Calculated properties

| crystal | symmetry | system | method | atomic volume [Å³ per atom] | experimental value |
|---|---|---|---|---|---|
| Ba10CaLa | I4/mmm, no. 139 | ε_biax = +1% in the (100) plane | HSE | 63 | - |
| K3LuBr6 | R3, no. 146 | - | SevenNet-l3i5 (machine-learned potential) | 39 | - |
| Zr3Ti6CN2 | C2/m | - | HISS | 15 | - |
| InSiS3 | C2/m | - | DFT-LDA | 21 | - |
| potassium bifluoride | R-3m, no. 166 | - | WC | 17 | KHF2 (I4/mcm): volume = 13.68 Å³/atom (diffraction) |
| rock-salt rubidium hydride | - | - | GGA-PBEsol | 26 | volume = 27.35 Å³/atom (298 K, diffraction) |
| InAlPSb | P2221, no. 17 | - | GGA-PBEsol | 27 | - |
| SnGeSi2O8 | Cmmm | - | DFT-LDA | 9 | - |